Computed values

Formula; Space group; Case; Theory; Average volume per atom [Å3/atom]; measured
ZrMoRu2P2; Pmn21; -; PBEsol; 14.0; -
lanthanum scandium silicide (LaScSi); I4/mmm, no. 139; -; r2SCAN; 25.7; -
titanium tin hydride (Ti5Sn3H8); P4/mmm, no. 123; -; r2SCAN; 11.3; -
delafossite AgRhO2; R-3m, no. 166; -; r2SCAN+rVV10; 12.6; -
hafnium nitride chloride (HfNCl); P4/nmm, no. 129; -; r2SCAN+D4; 22.9; -
CsCl-type ruthenium monosilicide; Pm-3m, no. 221; -; r2SCAN+rVV10; 12.3; -
Pd2Tl; Pnma; -; r2SCAN; 17.4; -
rubidium lanthanum copper antimonide (RbLaCu2Sb2); P-3m1, no. 164; -; r2SCAN; 28.3; -
CaAl4 intermetallic; I4/mmm, no. 139; -; PBE; 21.3; -
calcium gold silicide (Ca3Au2Si2); Imm2, no. 44; -; r2SCAN; 24.0; -
Ni3OsIr2Pt2 intermetallic; P4/mmm, no. 123; -; r2SCAN; 13.2; -
Ir5Ga3B2; P4/mbm; -; r2SCAN; 12.8; -
LiNi2Sn intermetallic; Fm-3m, no. 225; -; r2SCAN+rVV10; 13.0; volume = 13.25 Å³/atom (diffraction)
palladium selenate (PdSeO4); C2/c, no. 15; -; r2SCAN; 15.4; -
Lu2Ru2Al; Immm; -; r2SCAN; 19.1; -
BaRh2 intermetallic; P4332, no. 212; -; r2SCAN; 25.1; -
CdAlBSe4; I-4, no. 82; -; r2SCAN+rVV10; 22.2; -
hafnium tritelluride (HfTe3); P21/m, no. 11; -; r2SCAN+rVV10; 29.1; -
In3BrCl2; Cm, no. 8; -; r2SCAN; 32.8; -
thallium scandium indium selenide (TlSc2InSe4); R-3m, no. 166; no spin; r2SCAN+rVV10; 25.6; -
NiIn2; R-3m; -; r2SCAN; 19.2; -
KBICl3; P21, no. 4; -; r2SCAN+rVV10; 28.3; -
erbium orthovanadate (ErVO4); I41/amd, no. 141; -; r2SCAN; 12.9; volume = 13.17 Å³/atom (diffraction)
barium manganese oxide (Ba2MnO3); C2/c, no. 15; -; r2SCAN+U; 17.8; Ba2MnO3 (Cc): volume = 17.88 Å³/atom (diffraction)
CuAl2-type dimolybdenum boride; -; -; PBE; 12.2; volume = 12.15 Å³/atom (diffraction)
ErZn2Si2; I4/mmm; -; r2SCAN; 17.1; -
HoPtIn intermetallic; P-62m, no. 189; -; r2SCAN; 21.4; -
ScSF; P4/nmm, no. 129; -; r2SCAN; 13.7; -
cesium rubidium platinum germanide (CsRbPtGe); Ama2, no. 40; -; r2SCAN+rVV10; 34.7; -
ZrTe2Se; P21/m; -; optB86b-vdW; 27.5; -
Y2Ru2Al intermetallic; Immm, no. 71; -; r2SCAN; 20.1; -
Ba4NTe2Cl; P4mm; -; r2SCAN+rVV10; 37.0; -